ordered ZnSe<sub>0.2</sub>S<sub>0.8</sub> (#119) / HSE06 / calculated smallest valence-to-conduction band separation at the same k-point: 3.05 eV
ordered Mg<sub>0.5</sub>Hg<sub>0.25</sub>Cd<sub>0.25</sub>Se (#115) / HSE06 / calculated smallest valence-to-conduction band separation at the same k-point: 1.23 eV / calculated SOC-corrected band gap: 1.13 eV
LiTl<sub>5</sub>O<sub>8</sub> (#216) / HSE06 / calculated smallest valence-to-conduction band separation at the same k-point: 0.42 eV / ρ: 9.34 g cm⁻³ / energy relative to competing phases: 54 meV per atom
ordered Hf<sub>0.25</sub>Zr<sub>0.75</sub>O<sub>2</sub> (#2) / HSE06 / calculated smallest valence-to-conduction band separation at the same k-point: 5.37 eV
ordered In<sub>0.75</sub>Ga<sub>0.25</sub>P (#121) / HSE06 / calculated smallest valence-to-conduction band separation at the same k-point: 1.67 eV / calculated SOC-corrected band gap: 1.64 eV; vs experiment: In0.75Ga0.25P (P63mc): band gap = 1.6 eV (nanostructure, 10 K, photoluminescence assigned to band-to-band emission)
GaV3O8 (P21/m) / HSE06 / calculated smallest valence-to-conduction band separation at the same k-point: 2.54 eV / ρ: 4.30 g cm⁻³ / energy relative to competing phases: 18 meV per atom
SrMn3(PO4)3 (Imma) / r2SCAN+U / calculated smallest valence-to-conduction band separation at the same k-point: 0.56 eV / calculated SOC-corrected band gap: 0.55 eV
NaCuTe (#129) / HSE06 / calculated smallest valence-to-conduction band separation at the same k-point: 1.75 eV / calculated SOC-corrected band gap: 1.52 eV
AgZn2AlSe4 (I-4) / HSE06 / calculated smallest valence-to-conduction band separation at the same k-point: 2.14 eV
Y2V2O7 (Fd-3m) / r2SCAN+U / calculated smallest valence-to-conduction band separation at the same k-point: 0.65 eV
Ge<sub>5</sub>Te<sub>6</sub> (#5) / HSE06 / calculated smallest valence-to-conduction band separation at the same k-point: 0.68 eV / calculated SOC-corrected band gap: 0.34 eV
LuBiS<sub>3</sub> (#62) / HSE06 / calculated smallest valence-to-conduction band separation at the same k-point: 2.71 eV / calculated SOC-corrected band gap: 1.87 eV
Zn3BeO4 (Pmn21) / HSE06 / calculated smallest valence-to-conduction band separation at the same k-point: 3.47 eV / ρ: 5.37 g cm⁻³ / energy relative to competing phases: 30 meV per atom
LiSn<sub>2</sub>P<sub>3</sub>O<sub>10</sub> (#14) / HSE06 / calculated smallest valence-to-conduction band separation at the same k-point: 5.16 eV / calculated SOC-corrected band gap: 5.13 eV / ρ: 3.21 g cm⁻³ / energy relative to competing phases: 18 meV per atom
LiBaP (P63/mmc) / HSE06 / calculated smallest valence-to-conduction band separation at the same k-point: 1.68 eV / calculated SOC-corrected band gap: 1.64 eV
Cu<sub>2</sub>ZnSiSe<sub>3</sub>S (#8) / HSE06 / calculated smallest valence-to-conduction band separation at the same k-point: 1.78 eV / calculated SOC-corrected band gap: 1.75 eV / ρ: 4.92 g cm⁻³ / energy relative to competing phases: 10 meV per atom
MgGeTeO<sub>6</sub> (#163) / r2SCAN+rVV10 / calculated smallest valence-to-conduction band separation at the same k-point: 3.65 eV
BaYCuTe<sub>3</sub> (#63) / r2SCAN+rVV10 / calculated smallest valence-to-conduction band separation at the same k-point: 1.09 eV
yttrium oxyselenide (#164) / HSE06 / calculated smallest valence-to-conduction band separation at the same k-point: 3.44 eV
GaNbO4 (Cmmm) / HSE06 / calculated smallest valence-to-conduction band separation at the same k-point: 3.08 eV / calculated SOC-corrected band gap: 3.08 eV
wurtzite-derived Mg2SbN3 (Cmc21) / HSE06 / calculated smallest valence-to-conduction band separation at the same k-point: 2.77 eV / calculated SOC-corrected band gap: 2.77 eV / ρ: 4.38 g cm⁻³ / energy relative to competing phases: 43 meV per atom
Bi<sub>7</sub>ScGe<sub>6</sub>O<sub>24</sub> (#146) / r2SCANh / calculated smallest valence-to-conduction band separation at the same k-point: 4.95 eV / calculated SOC-corrected band gap: 4.45 eV / ρ: 6.77 g cm⁻³ / energy relative to competing phases: 26 meV per atom
SbSiTe3 (R-3) / HSE06 / calculated smallest valence-to-conduction band separation at the same k-point: 1.14 eV / calculated SOC-corrected band gap: 0.85 eV; vs experiment: band gap = 0.6 eV (powder, optical absorption edge)
bismuth copper oxysulfide (#129) / r2SCAN+rVV10 / calculated smallest valence-to-conduction band separation at the same k-point: 0.91 eV; vs experiment: band gap = 1.07 eV (approximate)
NiMnP<sub>2</sub>O<sub>7</sub> (#5) / HSE06 / calculated smallest valence-to-conduction band separation at the same k-point: 4.76 eV / ρ: 3.96 g cm⁻³ / energy relative to competing phases: 0 meV per atom
NaGaSe2 (Pna21) / HSE06 / calculated smallest valence-to-conduction band separation at the same k-point: 2.92 eV / calculated SOC-corrected band gap: 2.80 eV
Pb<sub>2</sub>Nb<sub>2</sub>O<sub>7</sub> (#36) / HSE06 / calculated smallest valence-to-conduction band separation at the same k-point: 4.05 eV / calculated SOC-corrected band gap: 3.75 eV / ρ: 7.49 g cm⁻³ / energy relative to competing phases: 16 meV per atom
K<sub>2</sub>CrO<sub>3</sub> (#15) / HSE06 / calculated smallest valence-to-conduction band separation at the same k-point: 3.53 eV
Ca<sub>2</sub>CdTe<sub>3</sub> (#62) / HSE06 / calculated smallest valence-to-conduction band separation at the same k-point: 2.32 eV / calculated SOC-corrected band gap: 2.09 eV
CaSb<sub>2</sub>S<sub>2</sub>F<sub>4</sub> (#139) / HSE06 / calculated smallest valence-to-conduction band separation at the same k-point: 2.43 eV
alpha-zirconium nitride bromide / HSE06 / calculated smallest valence-to-conduction band separation at the same k-point: 2.88 eV
Cu<sub>2</sub>MnTe<sub>2</sub> (#216) / r2SCAN / calculated smallest valence-to-conduction band separation at the same k-point: 0.81 eV